First-principles data

Within PBE+D3(BJ), WMoS4 (Pm) is found to have a volume of 17.6 Å³ per atom. W3MoS8 (P-6m2) (+1% uniaxial strain along [1-100]) was studied in PBE+D3(BJ), where its volume equals 17.5 Å³ per atom. In experiments on CuGaS2 (I-42d), the volume is 18.75 Å³/atom (diffraction). Within GGA-PBEsol, chalcopyrite copper gallium sulfide is found to have a volume of 18.3 Å³ per atom. Measurements on ScN (Fm-3m) find a volume of 11.46 Å³/atom (diffraction). Within GGA-PBE, layered hexagonal scandium nitride is found to have a volume of 13.5 Å³ per atom. WReSe3Te (P3m1) (at 6 GPa) was studied in rev-vdW-DF2, where its volume equals 19.7 Å³ per atom. Within DFT-LDA, YAlN2 (I41/amd) is found to have a volume of 11.5 Å³ per atom. When unstrained CdO (Fm-3m) is measured, the volume is 12.95 Å³/atom (diffraction). Within GGA-PBE, wurtzite cadmium oxide (P63mc) (-2% biaxial strain in the (11-20) plane) is found to have a volume of 16.9 Å³ per atom. Within GFN1-xTB (tight binding), Sn3Ge5 (P3m1) (+1% biaxial strain in the (0001) plane) is found to have a volume of 27.7 Å³ per atom. Experimentally, SiC (R3m) has a volume of 10.36 Å³/atom (diffraction). 4H-silicon carbide (started as P63mc) was studied in Vashishta (force field), where its volume equals 10.3 Å³ per atom. Within GGA-PBE, HgMgS2 (P3m1) is found to have a volume of 25.0 Å³ per atom. Within PET-MAD-S 1.6 (machine-learned potential), TaWMoP3 (Amm2) is found to have a volume of 14.9 Å³ per atom. Within GGA-PBEsol, TiTa (R-3m) is found to have a volume of 17.5 Å³ per atom. Within GGA-PBEsol, TiPd2Zn (Fm-3m) is found to have a volume of 14.4 Å³ per atom. Within GGA-PBE, HoNi4Si2 (Pnnm) is found to have a volume of 13.5 Å³ per atom. SnSi2 (Fm-3m) was studied in GGA-PBEsol, where its volume equals 22.5 Å³ per atom. Within GGA-PBEsol, NbZrV2Si4 (Pmm2) (at 12 GPa) is found to have a volume of 13.9 Å³ per atom. NiCuAl2 (P4/mmm) (+3% biaxial strain in the (001) plane) was studied in GGA-PBEsol, where its volume equals 12.6 Å³ per atom. Within DFT-LDA, HfZrMoN3 (P3m1) is found to have a volume of 10.7 Å³ per atom. Within r²SCAN, PbSnTe2 (P4/mmm) is found to have a volume of 33.7 Å³ per atom. Within MACE-MPA-0+D3(BJ) (machine-learned potential), CdSn3O4 (P4mm) is found to have a volume of 17.7 Å³ per atom. HfSn3Se8 (P1) was studied in GGA-PBEsol, where its volume equals 24.4 Å³ per atom. Ta3NbO10 (Amm2) (+1.6% biaxial strain in the (001) plane) was studied in GGA-PBEsol, where its volume equals 17.6 Å³ per atom. Within PBE+D3, Ba3CdF8 (Pm-3m) is found to have a volume of 18.3 Å³ per atom. Ag4Ga7Al (Amm2) was studied in WC, where its volume equals 19.2 Å³ per atom. As measured, unstrained Sr2MgMoO6 (P-1) has a volume of 12.27 Å³/atom (diffraction). Within PET-OMat-S (machine-learned potential), tetragonal strontium magnesium molybdate (+1.2% uniaxial strain along [100]) is found to have a volume of 12.8 Å³ per atom. Within SevenNet-0+D3(BJ) (machine-learned potential), BiSbSTe2 (R3m) is found to have a volume of 29.8 Å³ per atom. In experiments on KBiO2 (C2/c) at ambient pressure, the volume is 18.92 Å³/atom (diffraction). KBiO2 (R-3m) (at 2.5 GPa) was studied in PBE+D3, where its volume equals 17.2 Å³ per atom. Within GGA-PBE, Ta2S5 (Pmmn) (remark: doubtful: it relaxed to a cell whose proportions differ from the given one's by over 8%) is found to have a volume of 30.1 Å³ per atom. CsBiO3 (Pm-3m) was studied in PW91, where its volume equals 17.3 Å³ per atom. Within GGA-PBE, ScRh6C2S2 (Pm) (+2% biaxial strain in the (100) plane) is found to have a volume of 14.0 Å³ per atom. Within rev-vdW-DF2, Pb6C5Ge (P3m1) is found to have a volume of 21.0 Å³ per atom. Ba3RhCrO6 (R-3c) was studied in PBE+U, where its volume equals 15.3 Å³ per atom.